Computed values

zinc telluride (P6_422, hexagonal), -1.2% (11-20) biaxial strain
functional: GGA-PBEsol
remark: without LO-TO splitting
top optical phonon: 210 cm-1
experiment: unstrained ZnTe (zinc blende, F-43m): highest zone-centre phonon = 177 cm⁻¹ (single crystal, 300 K, off-resonance Raman)

RbSnAs (R3m, rhombohedral)
functional: PET-MAD-S 1.6 (machine-learned potential)
remark: without LO-TO splitting
top optical phonon: 206 cm-1

Cs2AgBiBr6 (Fm-3m), +1% biaxial strain in the (001) plane
functional: GGA-PBEsol
remark: without LO-TO splitting
top optical phonon: 172 cm-1
experiment: unstrained Cs2AgBiBr6 (Fm-3m): highest zone-centre phonon = 175 cm⁻¹ (single crystal, Raman spectroscopy at 532 nm)

HfVAl2 (P4/mmm, tetragonal)
functional: HSE
remark: without LO-TO splitting
top optical phonon: 331 cm-1

GeNb3C3Sn (Amm2)
functional: r²SCAN
remark: without LO-TO splitting
top optical phonon: 622 cm-1

MgCu2SiO3Se (Cm, monoclinic)
functional: r²SCAN
remark: without LO-TO splitting
top optical phonon: 920 cm-1

Sn2ZrF8 (C2/m)
functional: rVV10
remark: without LO-TO splitting
top optical phonon: 566 cm-1

Pb2SiGe2 (Cm, monoclinic)
functional: PET-OMat-S (machine-learned potential)
remark: without LO-TO splitting
top optical phonon: 338 cm-1

MgO (Fm-3m)
functional: GGA-PBEsol
remark: without LO-TO splitting
top optical phonon: 388 cm-1
experiment: highest zone-centre phonon = 396.5 cm⁻¹ (rocksalt, single crystal, 295 K, infrared reflectance)

Al4CN2O (I-42m, tetragonal)
functional: GGA-PBEsol
remark: without LO-TO splitting
top optical phonon: 818 cm-1

rubidium hexachlorozirconate (R-3, rhombohedral)
functional: HSE06+D3
remark: without LO-TO splitting
top optical phonon: 330 cm-1

In3AlP4 (R3m, rhombohedral), same cell size and shape as In3AlAs4
functional: r²SCAN
remark: without LO-TO splitting
top optical phonon: 391 cm-1

Ir2Ni (Immm, orthorhombic)
functional: PET-OMAD-S (machine-learned potential)
remark: without LO-TO splitting
top optical phonon: 224 cm-1

Ir2PtNi (I-4m2, tetragonal)
functional: GGA-PBEsol
remark: without LO-TO splitting
top optical phonon: 226 cm-1

HfPtO4 (I4_1md, tetragonal), same cell size and shape as GePtO4
functional: GGA-PBEsol
remark: without LO-TO splitting
top optical phonon: 953 cm-1

Fe3CuNi2Ge2 (Fmmm)
functional: PET-OMat-S (machine-learned potential)
remark: without LO-TO splitting
top optical phonon: 286 cm-1

NiSi2P3 (Imm2), +3% uniaxial strain along [100], other dimensions held
functional: GGA-PBEsol
remark: without LO-TO splitting
top optical phonon: 487 cm-1

tetragonal scheelite BiVO4 (I41/a), -1% biaxial strain in the (001) plane
functional: GGA-PBEsol
remark: without LO-TO splitting
top optical phonon: 816 cm-1
experiment: unstrained BiVO4 (C2/c): highest zone-centre phonon = 831 cm⁻¹ (295 K, Raman scattering)

Ni9CdIn2 (P-3m1, trigonal)
functional: MACE-MPA-0 (machine-learned potential)
remark: without LO-TO splitting
top optical phonon: 237 cm-1

HfFe5 (F-43m), at 5 GPa
functional: HISS
remark: without LO-TO splitting
top optical phonon: 410 cm-1

MgScPtCu (F-43m, cubic)
functional: PET-MAD-S 1.6 (machine-learned potential)
remark: without LO-TO splitting
top optical phonon: 281 cm-1

Ba2SrS3 (P-3m1, trigonal)
functional: GGA-PBEsol
remark: without LO-TO splitting
top optical phonon: 246 cm-1

MnNiIrSn (Pmmm, orthorhombic)
functional: MACE-MPA-0 (machine-learned potential)
remark: without LO-TO splitting
top optical phonon: 231 cm-1

Ti4Zn3Hg (I4/mmm, tetragonal)
functional: MACE-MPA-0 (machine-learned potential)
remark: without LO-TO splitting
top optical phonon: 261 cm-1

CaSnP2O8 (C2/m, monoclinic)
functional: GGA-PBEsol
remark: without LO-TO splitting
top optical phonon: 1191 cm-1

Pb3CdS2Se2 (R3m)
functional: GGA-PBEsol
remark: without LO-TO splitting
top optical phonon: 228 cm-1

β-molybdenum digermanide
functional: SevenNet-0 (machine-learned potential)
remark: without LO-TO splitting
top optical phonon: 212 cm-1

CdY2ScC (P4/mmm, tetragonal)
functional: GGA-PBEsol
remark: without LO-TO splitting
top optical phonon: 427 cm-1

YNaSTe (R3m, rhombohedral)
functional: HSE
remark: without LO-TO splitting
top optical phonon: 255 cm-1

LaAg2InO4 (P-3m1, trigonal)
functional: HSE
remark: without LO-TO splitting
top optical phonon: 630 cm-1

La2Ni2SiP (P-6m2, hexagonal)
functional: GGA-PBEsol
remark: without LO-TO splitting
top optical phonon: 342 cm-1

Au2Ag (Immm, orthorhombic)
functional: PET-OMAD-S (machine-learned potential)
remark: without LO-TO splitting
top optical phonon: 134 cm-1